- MgMn$_{2}$P$_{2}$ (P2$_{1}$/m, monoclinic): r²SCAN+rVV10 theoretical band gap 0.6 eV
- Mn$_{2}$Th$_{3}$Ge$_{2}$O$_{4}$ (I4/mmm, tetragonal): r²SCAN max. atomic moment 3.73 μ_B, spontaneous magnetization 0.00 T, absolute spin polarisation at the Fermi level 0.0 %, energy change from FM to the most stable non-FM ordering -295 meV per magnetic atom
- La$_{2}$Sb (I4/mmm, tetragonal), (101) slab: GGA-PBE specific surface energy 0.9 J/m2
- W$_{6}$Co$_{6}$Be (R$\bar{3}$m, rhombohedral): r²SCAN ΔE$_{f}$ 0.0 eV per atom
- CaAl$_{2}$ThO$_{6}$ (Pmn2$_{1}$, orthorhombic): HSE volume 10 Å³/atom
- cubic antifluorite IrK2Cl6: r²SCAN+rVV10 max. atomic moment 0.52 μ_B, spontaneous magnetization 0.05 T, absolute spin polarisation at the Fermi level 100 %, energy change from FM to the most stable non-FM ordering 23 meV per magnetic atom; vs expt.: ordered moment = 0.8 μB (for Ir)
- LiNi$_{3}$O$_{6}$ (R3, rhombohedral): r²SCAN+U crystal density 5.33 g/cm³, ΔE vs. competing phases 112 meV atom⁻¹, D(E$_{F}$) 0.26 per eV per atom
- Ni3Ti-type HfPt$_{3}$: r²SCAN bulk elastic modulus 251 GPa